When the (11-20) rhombohedral InGa4NAs4 surface (R3m) (7.8 Å thin film) is calculated with r2SCAN, the E_vac − E_CBM is 4.16 eV. When the (010) surface of CdHgZnSe3 (Cm) (6.3 Å film) is calculated with HSE06, the E_vac − E_CBM is 3.95 eV. We ran r2SCAN on the (11-20) rhombohedral Pb4SnS2Se3 surface (R-3m) (6.4 Å thin film) and found that its E_vac − E_CBM is 3.93 eV. We ran r2SCAN on the (100) orthorhombic In2Ga3P4As surface (Imm2) (8.0 Å thin film) and found that its E_vac − E_CBM is 4.00 eV. When a sheet of InGaSTe (P-3m1) (2 layers) is calculated with HSE06+D3, the E_vac − E_CBM is 4.29 eV. When the (001) orthorhombic ZrP2O7 surface (Pnnm) (5.4 Å thin film) is calculated with r2SCAN, the E_vac − E_CBM is 4.72 eV. When an ultrathin sheet of AlCl3 is calculated with HSE06, the E_vac − E_CBM is 1.76 eV. We ran LDA on the (100) tetragonal In3GaP4 surface (I-42m) (8.7 Å thin film) and found that its E_vac − E_CBM is 4.46 eV. When the (110) tetragonal Zr2Pt2GaBi surface (I-42d) (11.2 Å thin film) is calculated with r2SCAN+rVV10, the E_vac − E_CBM is 4.02 eV. When an ultrathin sheet of orthorhombic At (Cmce) (1 layer thick) is calculated with HSE12s, the E_vac − E_CBM is 4.83 eV. When the (11-20) surface of MgMoN2 (P63/mmc) (5.8 Å film) is calculated with r2SCAN, the E_vac − E_CBM is 3.32 eV. When the (010) orthorhombic CdZnS2 surface (Pna21) (11.9 Å thin film) is calculated with HISS, the E_vac − E_CBM is 3.59 eV. We ran HSE06+D3(BJ) on an ultrathin sheet of orthorhombic SiP2 (Pnma) (layer count 3) and found that its E_vac − E_CBM is 4.01 eV. When the (11-20) surface of ZnSiO3 (R3m) (6.3 Å film) is calculated with HSE06, the E_vac − E_CBM is 2.88 eV. When a sheet of InS is calculated with PBEsol, the E_vac − E_CBM is 4.48 eV. We ran PBEsol on the (010) monoclinic PbSnS2 surface (C2/m) (6.2 Å thin film) and found that its E_vac − E_CBM is 3.88 eV. We ran PBEsol on the (10-10) rhombohedral Pb2Sn2SeTe3 surface (R-3m) (6.4 Å thin film) and found that its E_vac − E_CBM is 4.28 eV. We ran HSE06 on the (100) tetragonal AlZrTaO6 surface (P42nm) (4.7 Å thin film) and found that its E_vac − E_CBM is 3.42 eV. We ran HISS+SOC on the (11-20) rhombohedral InAsF6 surface (R-3) (15.2 Å thin film) and found that its E_vac − E_CBM is 3.22 eV. When the (010) monoclinic Mg3SeTe2 surface (Cc) (20.0 Å thin film) is calculated with BLYP, the E_vac − E_CBM is 3.07 eV. We ran PBEsol on the (0001) rhombohedral NiGeO3 surface (R-3) (18.2 Å thin film) and found that its E_vac − E_CBM is 4.61 eV. We ran HSE06 on the (001) monoclinic CaGeO3 surface (C2/c) (8.0 Å thin film) and found that its E_vac − E_CBM is 2.98 eV. When the (11-20) surface of AlSiCN (P3m1) (10.8 Å film) is calculated with r2SCAN, the E_vac − E_CBM is 3.05 eV. We ran vdW-DF-cx on the (100) orthorhombic In2STe2 surface (Imm2) (8.7 Å thin film) and found that its E_vac − E_CBM is 4.17 eV. We ran HSE06 on the (110) monoclinic Co2P2O7 surface (C2/m) (15.0 Å thin film) and found that its E_vac − E_CBM is 3.30 eV. When the (100) surface of Ca4BiTe2I (I4/mmm) (15.8 Å film) is calculated with HSE06, the E_vac − E_CBM is 2.52 eV. When the (100) surface of Pb4SnSSe4 (I4/m) (9.5 Å film) is calculated with EV93, the E_vac − E_CBM is 2.92 eV. As measured, ZrO2 (phase not stated) has an electron affinity of 2.07 eV. We ran r2SCAN on the (110) monoclinic ZrO2 surface (P21/c) (10.9 Å thin film) and found that its E_vac − E_CBM is 1.87 eV. When the (010) monoclinic TiSiO4 surface (P21/c) (8.8 Å thin film) is calculated with r2SCAN, the E_vac − E_CBM is 5.43 eV. When an ultrathin sheet of hexagonal Fe2Ga2S5 (P63/mmc) (1 layer thick) is calculated with HSE06 (remark: not the ground state; doubtful), the E_vac − E_CBM is 3.58 eV. We ran r2SCAN on the (100) triclinic ScSeS surface (P-1) (11.2 Å thin film) and found that its E_vac − E_CBM is 3.84 eV. Experiment gives ZrSe2 (P-3m1) an electron affinity of 5.02 eV ((001) face, photoemission threshold minus known band gap). When an ultrathin sheet of hexagonal ZrSe2 (P-6m2) (layer count 2) is calculated with HSE03, the E_vac − E_CBM is 5.54 eV.